DFT results

When HP1-SiS₂ is calculated with rev-vdW-DF2, the hole eff. mass (directional harmonic avg.) is 1.410 m₀.
When Na₂PdS₂ (Cmc2₁, #36) is calculated with PBEsol, the m_e* is 0.65 m₀.
When Pb₂Cd₂SnSe₅ (R3m, #160) is calculated with vdW-DF2 (remark: doubtful: it includes the strain energy of another functional's geometry), the formation enthalpy is -0.43 eV atom⁻¹.
When Sr₃PbSn₂O₉ (P-3m1, #164) is calculated with r2SCAN, the median of the optical transition energies is 8.218 eV.
We ran PBEsol on Cu4Zn2SnGeSe8 (C2) and found that its atomic volume is 22.1 Å³ per atom.
When AgAuS (Ima2, #46) is calculated with SCAN+rVV10 (remark: doubtful: the cell isn't fully relaxed), the median of the optical transition energies is 3.795 eV.
We ran OFR2 on ordered In₀.₅Ga₀.₅As (R-3m, #166) and found that its DOS near E_F (about ±0.4 eV) is 0.548 states/eV per atom.
When CaPtGa₆ (P4/mmm, #123) (biaxial ε_∥ = -0.5%, (001) plane) is calculated with PET-OMAD-S (machine-learned potential), the total energy per atom referenced to zero strain is 0.155 meV per atom and the average in-plane normal stress (+ tensile, − compressive) is -0.267 GPa.
We ran PBEsol on rock-salt ZrN (Fm-3m) and found that its calculated band-gap energy is 0.00 eV. Experimentally, it has a band gap of 0 eV (a metal, no gap).
When NbS (P-6m2, #187) ((10-10) in-plane biaxial strain of +2%, no out-of-plane cell relaxation) is calculated with HSEsol, the calculated band-gap energy is 0.00 eV.
When CdSnSb₂ (Amm2, #38) is calculated with PBEsol, the DOS near E_F (about ±0.4 eV) is 0.241 states/eV per atom and the total-energy difference E − E(ordered I-42d) is 41.39 meV per atom.
When ordered BBr₁.₅I₁.₅ (Pm, #6) (pressure: 2 GPa) is calculated with PBEsol+D3, the calculated E_g (direct) is 2.803 eV.